Calculated properties

BiIn₂TiTe₆ in Cm, No. 8 by rev-vdW-DF2 → volume per atom 31.2 Å^3/atom
A15 Mo3Si in Pm-3n, -3% uniaxial strain along [001] by PET-OMAD-S (machine-learned potential) → volume per atom 14.1 Å^3/atom; vs experiment: unstrained Mo3Si (Pm-3n): volume = 14.61 Å³/atom (diffraction)
NiSn in C2/m by optB86b-vdW → volume per atom 16.5 Å^3/atom; vs experiment: NiSn (P63/mmc): volume = 18.18 Å³/atom (diffraction)
Nb₁₀Ga₇ in P-31m, No. 162 by r2SCAN+SOC → volume per atom 16.9 Å^3/atom
Y₄BSeS₂ in Cmmm, No. 65 by r2SCAN → volume per atom 21.6 Å^3/atom
MnPd₈ in I4/mmm, No. 139, alternating spin-up and spin-down (001) planes by PBEsol → volume per atom 14.4 Å^3/atom
Al₂Te₃ in Imm2, No. 44 by MS1 → volume per atom 33.4 Å^3/atom
S in P2₁/c, No. 14, biaxially strained by -1.2% in the (100) plane by rev-vdW-DF2 → volume per atom 23.7 Å^3/atom; vs experiment: unstrained S (P21/c): volume = 26.50 Å³/atom (diffraction)
Ru in R-3m, No. 166 by BEEF-vdW → volume per atom 13.9 Å^3/atom; vs experiment: Ru (P63/mmc): volume = 13.55 Å³/atom (diffraction)
Cu₇Si₂ in P-3m1, No. 164, at a pressure of 12 GPa by r2SCAN → volume per atom 11.0 Å^3/atom
SrAg₃Al₂ in P6/mmm, No. 191, under uniaxial strain of -3% in the [0001] direction by AM05 → volume per atom 20.1 Å^3/atom
Sr₂WO₄ in I4/mmm, No. 139, biaxially strained by +2% in the (100) plane by MACE-MPA-0 (machine-learned potential) → volume per atom 15.2 Å^3/atom
PbZnSe₂ in I-42d, No. 122 by r2SCAN → volume per atom 27.3 Å^3/atom
In4NP3 in P3m1 by PET-OMat-S (machine-learned potential) → volume per atom 23.7 Å^3/atom
NiNb2O6 in P-421m by PBEsol → volume per atom 11.1 Å^3/atom; vs experiment: NiNb2O6 (Pbcn): volume = 11.09 Å³/atom (diffraction)
tetragonal YNbO4 in I41/a, +2% biaxial strain in the (001) plane by PBEsol → volume per atom 12.5 Å^3/atom; vs experiment: unstrained YNbO4 (C2/c): volume = 12.36 Å³/atom (diffraction)
WMo₂SiN₂ in P4mm, No. 99 by PBEsol → volume per atom 11.6 Å^3/atom
GdCdGa in P6₃/mmc, No. 194 by r2SCAN → volume per atom 22.7 Å^3/atom
C₄H₆N₂S₄ in P-1, No. 2, at a pressure of 1 GPa by r2SCAN+D3(BJ)-ATM → volume per atom 12.0 Å^3/atom
MgMoN2 in P63/mmc by r2SCANh → volume per atom 9.6 Å^3/atom; vs experiment: volume = 9.68 Å³/atom (298 K, diffraction)
C₁₄H₄S₁₂ in P-1, No. 2, at a pressure of 6 GPa by rVV10 (remark: doubtful: it relaxed to a cell whose proportions differ from the given one's by over 8%) → volume per atom 12.5 Å^3/atom; vs experiment: C14H4S12 (P-1) at ambient pressure: volume = 15.67 Å³/atom (292 K, diffraction)
La2NiAlO6 in R-3 by r2SCAN+rVV10 → volume per atom 11.0 Å^3/atom
B-Ta₂O₅ in C2/c, No. 15, under uniaxial strain of +1.5% in the [100] direction by PBEsol → volume per atom 12.0 Å^3/atom; vs experiment: unstrained Ta2O5 (Pmmm): volume = 12.73 Å³/atom (diffraction)
Sc₆Co₃AsP₂ in C2, No. 5, at a pressure of 5 GPa by PET-MAD-S 1.6 (machine-learned potential) → volume per atom 16.0 Å^3/atom